Simulation summary

When U2SbN2 (I4/mmm) is measured, the volume is 18.70 Å³/atom (diffraction).
Q: What does DFT-LDA give for trigonal U2SbN2 [P-3m1, #164] (remark: doubtful)?
A: The atomic volume is 18 Å³ per atom.

Task: estimate the AM05 result for tetragonal TiNbSn2As2 [P4mm, #99] ((001) plane strained biaxially by +4.5%, remaining dimensions unchanged).
Answer: average DOS within approximately ±0.2 eV of the Fermi level 0.432 states/eV per atom

Q: What does r²SCAN+D3(BJ) give for monoclinic ordered Hf0.5Zr0.5Se1.75Te0.25 [Cm, #8] (at 3 gigapascals)?
A: The longest center-to-vertex distance in the Zr coordination polyhedron is 2.865 Å and the volumetric strain is -7.484 %.

Q: What does HSE06+D3(BJ) give for triclinic C4H4TlI3N2 [P-1, #2] (at 2 gigapascals)?
A: The calculated min. direct gap is 2.529 eV.

Task: estimate the r²SCAN+rVV10 result for triclinic C7H5Br2NO2 [P-1, #2].
Answer: hole effective mass mh* harmonically averaged over directions 2.602 m₀

Q: What does AM05 give for trigonal In4NAs3 [P3m1, #156] (in the In4NP3 lattice)?
A: The calculated E_gap is 0.0 eV.

Q: What does hybrid DFT (HSE06) give for tetragonal Zr2Pd2InBi [I-42d, #122]?
A: The calculated min. direct gap is 0.589 eV.

Task: estimate the DFT (r2SCAN) result for tetragonal MnNi6Sn [P4/mmm, #123].
Answer: E_form -0.2 eV/atom